Simulation summary

With r2SCAN+rVV10, we obtain for monoclinic SrIn2I4 (space group C2/m, monoclinic) (-1.6% biaxial strain in the (010) plane) (remark: without LO-TO splitting) a highest zone-center phonon frequency of 139 cm-1.

Calculations on trigonal BaZnOSe (space group P3m1, trigonal) with DFT-r2SCAN (remark: without LO-TO splitting) yield a highest zone-center phonon frequency of 530 cm-1.

Calculations on Te (space group P3121) (at 1.5 GPa) with DFT (LDA) (remark: without LO-TO splitting) yield a highest zone-center phonon frequency of 126 cm-1. As measured, Te (P3221) at ambient pressure has a highest zone-centre phonon of 141 cm⁻¹ (Raman at room temperature).

Calculations on Cd2SeTe (space group I-42d) (at 2 GPa) with DFT-PBEsol (remark: without LO-TO splitting) yield a highest zone-center phonon frequency of 196 cm-1.

Calculations on trigonal SnSi3 (space group P-3m1, trigonal) with PET-OMAD-S (machine-learned potential) (remark: without LO-TO splitting) yield a highest zone-center phonon frequency of 456 cm-1.

With SevenNet-0 (machine-learned potential), we obtain for orthorhombic MnNiO2 (space group Cmmm, orthorhombic) (at 8 GPa) (remark: without LO-TO splitting) a highest zone-center phonon frequency of 431 cm-1.

Calculations on CoNi2Cu (space group R-3m) with DFT-PBEsol (remark: without LO-TO splitting) yield a highest zone-center phonon frequency of 299 cm-1.

Calculations on tetragonal Cs4TlF5 (space group I4, tetragonal) with DFT-r2SCAN (remark: without LO-TO splitting) yield a highest zone-center phonon frequency of 223 cm-1.

With GFN1-xTB (tight binding), we obtain for rhombohedral Ge5Si3 (space group R3m, rhombohedral) (-1.2% uniaxial strain along [11-20]) (remark: without LO-TO splitting) a highest zone-center phonon frequency of 337 cm-1.

With PBE0, we obtain for zinc-blende CdSe (space group F-43m) (remark: without LO-TO splitting) a highest zone-center phonon frequency of 163 cm-1. In experiments on it, the zone-centre TO phonon is 169 cm⁻¹ (zincblende, 300 K).

With PET-OMAD-S (machine-learned potential), we obtain for tetragonal BeMgGe2As4 (space group I-42m, tetragonal) (remark: without LO-TO splitting) a highest zone-center phonon frequency of 514 cm-1.

Calculations on hexagonal Hf6NiGe2 (space group P-62m, hexagonal) (+1% uniaxial strain along [0001], other dimensions held) with DFT-r2SCAN (remark: without LO-TO splitting) yield a highest zone-center phonon frequency of 221 cm-1.

With DFT-r2SCAN, we obtain for CaBi2SnO6 (space group R3) (+1% uniaxial strain along [11-20]) (remark: without LO-TO splitting) a highest zone-center phonon frequency of 626 cm-1.

Calculations on hexagonal FrYTe2 (space group P63/mmc, hexagonal) with DFT (LDA) (remark: without LO-TO splitting) yield a highest zone-center phonon frequency of 191 cm-1.

With DFT-r2SCAN, we obtain for rhombohedral Ga7AlAs7P (space group R3m, rhombohedral) (remark: without LO-TO splitting) a highest zone-center phonon frequency of 383 cm-1.

Calculations on γ-titanium monoaluminide (-3% uniaxial strain along [001]) with PET-MAD-S 1.6 (machine-learned potential) (remark: without LO-TO splitting) yield a highest zone-center phonon frequency of 344 cm-1.

With DFT-r2SCAN, we obtain for scheelite-type SrZnF4 (remark: without LO-TO splitting) a highest zone-center phonon frequency of 478 cm-1.

With DFT-r2SCAN, we obtain for AlB2P3 (space group P3m1) (remark: without LO-TO splitting) a highest zone-center phonon frequency of 761 cm-1.

Calculations on LuBi2O4Cl (space group P4/mmm) (on the lattice of SmBi2O4Cl) with DFT-PBEsol (remark: without LO-TO splitting) yield a highest zone-center phonon frequency of 526 cm-1.

Calculations on tetragonal TiAu4 (space group I4/m, tetragonal) with DFT-HSE06 (remark: without LO-TO splitting) yield a highest zone-center phonon frequency of 211 cm-1.

Calculations on monoclinic Y2RhGa3 (space group Cm, monoclinic) with DFT-PBEsol (remark: without LO-TO splitting) yield a highest zone-center phonon frequency of 223 cm-1.

With Tersoff (force field), we obtain for 15R-SiC (space group R3m) (-0.8% biaxial strain in the (11-20) plane) (remark: without LO-TO splitting) a highest zone-center phonon frequency of 1012 cm-1. Measurements on unstrained SiC (15R, R3m) find a highest zone-centre phonon of 965 cm⁻¹ (Raman).

Calculations on tetragonal Mg3Cd2ZnSe6 (space group P-4m2, tetragonal) with DFT-r2SCAN (remark: without LO-TO splitting) yield a highest zone-center phonon frequency of 329 cm-1.

Calculations on L12 TiPd3 (+1.5% biaxial strain in the (111) plane, other dimensions held) with MEAM (force field) (remark: without LO-TO splitting) yield a highest zone-center phonon frequency of 251 cm-1.

Calculations on cubic Ni8N (space group Fm-3m, cubic) with DFT-r2SCAN (remark: without LO-TO splitting) yield a highest zone-center phonon frequency of 572 cm-1.

With DFT-PBEsol, we obtain for hexagonal LiSrP (space group P-6m2, hexagonal) (remark: without LO-TO splitting) a highest zone-center phonon frequency of 434 cm-1.

Calculations on tetragonal Mg2SiGeAs4 (space group I-4, tetragonal) with SG4 (remark: without LO-TO splitting) yield a highest zone-center phonon frequency of 388 cm-1.

With SevenNet-0 (machine-learned potential), we obtain for hexagonal Zr2VC (space group P-6m2, hexagonal) (remark: without LO-TO splitting) a highest zone-center phonon frequency of 537 cm-1.

Calculations on trigonal W3MoS5Se3 (space group P3m1, trigonal) (+1.6% uniaxial strain along [11-20], other dimensions held) with CHGNet 0.3.0+D3(BJ) (machine-learned potential) (remark: without LO-TO splitting) yield a highest zone-center phonon frequency of 384 cm-1.

Calculations on TaGeP (space group P4/nmm) with HSE03 (remark: without LO-TO splitting) yield a highest zone-center phonon frequency of 369 cm-1.

Calculations on trigonal GaPbIO6 (space group P312, trigonal) with DFT-r2SCAN (remark: without LO-TO splitting) yield a highest zone-center phonon frequency of 695 cm-1.

Calculations on hexagonal titanium monosulphide (space group P63/mmc, hexagonal) with vdW-DF2 (remark: without LO-TO splitting) yield a highest zone-center phonon frequency of 304 cm-1.